Cd3Hg2SeTe4 (R3m), neutral Cd vacancy (next to 1 Se and 3 Te), 40-atom cell, from the pure elements / PET-MAD-S 1.6 (machine-learned potential) / defect formation enthalpy ΔHf: 2.5 eV
HfTaVSi6 (P2, monoclinic), As_Si defect (next to 1 Hf, 5 Si, 1 Ta and 3 V), 1 in every 24 substituted / OFR2 / electronic density of states near the Fermi level (within about 0.4 eV): 0.300 states/eV per atom
ZnO2 (Pa-3), (110) surface, 3.4 Å film / PBEsol / surface energy: 1.2 J/m2
AgBr, slab model of the (110) surface, around 14 angstroms thick, outermost silver swapped out for sodium / HSEsol / ionization potential (IP): 5.4 eV
KBaSb (P6_3/mmc, hexagonal) / mTASK / calculated direct gap Eg,dir: 2.425 eV
Sc4AsS4 (I4/m, tetragonal), Ga_As defect, 1 in every 4 substituted / HSE06 / electronic density of states near the Fermi level (within about 0.4 eV): 0.246 states/eV per atom
Pb4SnSSe4 (C2/m, monoclinic), (0 1 0) surface, 8.5 Å thin film / PBEsol / surface energy: 0.3 J/m2
VIrCoGa (F-43m, cubic), Pt_Co defect, 1 in every 8 substituted / r²SCAN / electronic density of states near the Fermi level (within about 0.4 eV): 0.439 states/eV per atom / spin polarization P close to the Fermi level: 84.90 % / net spin magnetic moment per cell: 17 μ_B / largest atomic spin magnetic moment: 1.681 μ_B
Pb3SnS4 (Pm, monoclinic) / HSE06 / calculated maximum bandgap in the neighbourhood of the Fermi energy: 0.508 eV / calculated energy gap between occupied and unoccupied states: 0.508 eV
LaPtBN (P4/nmm) / PBEsol / electronic density of states near the Fermi level (within about 0.4 eV): 0.302 states/eV per atom
Ba2GeO2S2 (P21/m) / PBEsol / formation energy: -2.0 eV per atom
Ta3RhCo8 (P2/m, monoclinic), Zr_Ta defect (next to 10 Co and 2 Rh), 1 in every 6 substituted / HSE06 / electronic density of states near the Fermi level (within about 0.4 eV): 0.341 states/eV per atom
Pb2Sn3HgS6 (P1, triclinic), S_Sn^{0} defect (site 1 of 3), 36-atom cell, chemical potentials of the pure elements / PET-OMAD-S (machine-learned potential) / defect formation enthalpy ΔHf: 1.2 eV
CdGePAs (Cc, monoclinic), (0 1 0) surface, 12.4 Å thin film / PBEsol+D3(BJ) / ionization potential (IP): 5.2 eV
Ca2AgGa3Al4 (P-4m2, tetragonal), Ca_i^{0} defect, simulation box of 30 atoms / r²SCAN / largest displacement of a host atom: 1.240 Å
Y6AsSe5 (C2/m, monoclinic), v_Se^{0} defect (site 2 of 3), 36-atom cell, chemical potentials of the pure elements / HSE06 (remark: doubtful: it includes the strain energy of another functional's geometry) / defect formation enthalpy ΔHf: 4.2 eV
monoclinic Cu2GeS3 (Cc, monoclinic) / HSE06 / calculated energy gap: 1.4 eV [expt.: band gap = 1.65 eV (powder, 295 K, quantum-efficiency edge)]
NbW2 (Cmmm, orthorhombic), (0 1 0) surface, 13.5 Å thin film / r²SCAN / electronic density of states near the Fermi level (within about 0.2 eV): 0.634 states/eV per atom
Co2Ni, slab model of the (001) surface, roughly 10 Å in thickness, a {100} face of the cubic parent, outermost cobalt substituted with rhodium / r²SCAN / total magnetic moment per atom: 1.4 μ_B/atom
MgIrGe (P4/nmm) / PBEsol / volume: 17 Å³/atom
La2AsSe (I4_1/amd, tetragonal), (0 0 1) surface, 12.1 Å thin film / rev-vdW-DF2 (remark: doubtful: it includes the strain energy of another functional's geometry) / surface energy: 0.7 J/m2
SrZrAs2O8 (C2/m, monoclinic) / HSE06 / calculated energy gap: 5.5 eV
Ti2Ag (I4/mmm, tetragonal), (1 0 0) surface, 5.8 Å thin film / r²SCAN / electronic density of states near the Fermi level (within about 0.2 eV): 1.422 states/eV per atom
TiP2O6F2 (P-3, trigonal), nanosheet, 2 ML / HSE06+D3 / ionization potential (IP): 9.7 eV
L10 CoPt, Ir_Pt defect, with 25% iridium / PBEsol / electronic density of states near the Fermi level (within about 0.4 eV): 1.290 states/eV per atom / spin polarization P close to the Fermi level: -29.46 % / net spin magnetic moment per cell: 8.621 μ_B / largest atomic spin magnetic moment: 1.765 μ_B
In2SiS3 (P-1, triclinic), nanosheet, thickness 1 layer / LDA / calculated energy gap: 2.3 eV
ZrRhCuSi2 (I-4m2, tetragonal), Ag_Cu defect, 1 in every 5 substituted / r²SCAN / lattice parameter along the a axis: 3.799 Å / lattice parameter c: 10.37 Å / average distance from the dopant site to its 8 nearest neighbors: 2.594 Å / volume change per atom: 1.683 %
MgHg2Zn5S8 (P3m1, trigonal), v_S^{0} defect (site 8 of 8), 48-atom cell, chemical potentials of the pure elements / r²SCAN / defect formation enthalpy ΔHf: 4.1 eV
KHfO3 (C2/c, monoclinic) / LAK (remark: doubtful: it includes the strain energy of another functional's geometry) / formation energy: -2.8 eV per atom
FeAlO4 (I4_1md, tetragonal), v_Al^{0} defect, simulation box of 36 atoms / r2SCAN-L (remark: not the ground state; doubtful: the moment doesn't fit the electron count, so bands are partly filled on this k-mesh) / net spin magnetic moment per cell: 19.6 μ_B / largest atomic spin magnetic moment: 2.035 μ_B
Zr4NiGa (P4/mcc, tetragonal) / r²SCAN / electronic density of states near the Fermi level (within about 0.4 eV): 1.170 states/eV per atom / elastic tensor component C11: 164.5 GPa / elastic tensor component C12: 109.5 GPa / elastic tensor component C13: 87.43 GPa / elastic tensor component C33: 151.6 GPa / elastic tensor component C44: 23.60 GPa
La5YAg4 (P4/mmm, tetragonal) / r2SCAN+rVV10+SOC / calculated energy gap: 0.0 eV